r2SCAN0 predicts that orthorhombic CaGa2O4 (calcium gallate) [#33] (remark: of the electrons alone, at long wavelengths) has an optical refractive index of 1.73 and a refractive index anisotropy (Δn) of 0.0393. Experiment gives CaGa2O4 (phase not stated) a refractive index of 1.751 (at 589 nm, least principal value). PBEsol, at 300 K with vibrations, on the crystal relaxed again in that predicts that xenotime terbium phosphate has an average volume per atom of 12.1 Å³ per atom. Experimentally, it has a volume of 12.18 Å³/atom (diffraction). optB88-vdW gives trigonal Pd3P2S8 (palladium thiophosphate) [#164] an average volume per atom of 23.4 Å³ per atom. In experiments on it, the volume is 22.54 Å³/atom (diffraction). optB88-vdW gives WB4 [P63/mmc] an isotropic shear modulus of 197 GPa, an isotropic Young's modulus of 482 GPa, a Poisson's ratio of a randomly oriented polycrystal of 0.222, an elastic constant C11 of 541 GPa, an elastic constant C12 of 116 GPa and an elastic constant C13 of 103 GPa.